- ZrGeTe in P4/nmm: PBEsol lattice parameter a 3.843 angstrom, lattice constant c 8.562 angstrom, crystal density 7.656 g cm⁻³, nearest-neighbor distance averaged over all atoms 2.841 angstrom, minimum distance between any two atoms 2.717 angstrom [experiment: a = 3.83, c = 8.6 Å (diffraction), density = 7.51 g/cm³ (tetragonal, directly measured, not X-ray)]
- CdPt₃ in Pm3̄m: PBEsol lattice parameter a 3.981 angstrom [experiment: a = 3.977 Å (α', ordered Cu3Au type)]
- MgZnO2 in P3m1, Ga substituting for Zn (site 3 of 3), 16.7% Ga: LDA lattice parameter a 3.243 angstrom, lattice constant c 15.32 angstrom, average distance from the impurity site to the 4 nearest atoms 1.950 angstrom, relative change in volume per atom 1.407 %
- CuPt-ordered GaP₀.₅As₀.₅, tellurium atom occupying an arsenic lattice site, 14.3% Te: PBE lattice parameter a 4.014 angstrom, lattice constant c 19.72 angstrom, average distance from the impurity site to the 4 nearest atoms 2.705 angstrom, relative change in volume per atom 3.088 %
- ordered Sb₂Se₀.₅Te₂.₅ in C2/m: PBE+D3(BJ) lattice parameter a 7.326 angstrom, lattice constant b 4.233 angstrom, lattice constant c 19.86 angstrom
- ordered Hf₀.₂Ti₀.₈N in C2/m: PBE lattice parameter a 10.13 angstrom, lattice constant b 3.054 angstrom, lattice constant c 7.481 angstrom
- ScBi₂FeO₆ in R3, tin atom occupying a bismuth lattice site (site 2 of 2), 1 in 6: PBEsol lattice parameter a 5.589 angstrom, lattice constant c 14.17 angstrom, average distance from the impurity site to the 6 nearest atoms 2.140 angstrom, relative change in volume per atom -1.240 %
- nickel(II) tungstate in P2/c: LDA lattice parameter a 4.454 angstrom, lattice constant b 5.554 angstrom, crystal density 8.505 g cm⁻³, β (conventional cell) 90.28 ° [experiment: a = 4.6, b = 5.666, c = 4.912 Å (powder X-ray diffraction, on the paper's own axes)]
- NbWSe₃S in Cm: PBE+D3(BJ) lattice parameter a 11.52 angstrom, lattice constant b 6.634 angstrom, lattice constant c 7.231 angstrom, crystal density 7.707 g cm⁻³, nearest-neighbor distance averaged over all atoms 2.489 angstrom, β (conventional cell) 121.6 °
- ordered Sr₀.₂₅Ca₀.₇₅O in R3̄m: PBEsol lattice parameter a 3.433 angstrom, lattice constant c 33.71 angstrom, crystal density 3.936 g cm⁻³, nearest-neighbor distance averaged over all atoms 2.417 angstrom, minimum distance between any two atoms 2.405 angstrom
- MoSi2-type OsAl₂, germanium atom occupying an aluminum lattice site, under -1.6% of biaxial strain in the (001) plane, 1 in 32: PBE lattice parameter a 3.133 angstrom, lattice constant c 8.436 angstrom, average distance from the impurity site to the 14 nearest atoms 2.810 angstrom, relative change in volume per atom -0.058 %
- La2BiO2 in I4/mmm, Nd substituting for La, 1 in 10: PBEsol lattice parameter a 4.022 angstrom, lattice constant c 13.99 angstrom, average distance from the impurity site to the 4 nearest atoms 2.304 angstrom, relative change in volume per atom -0.779 %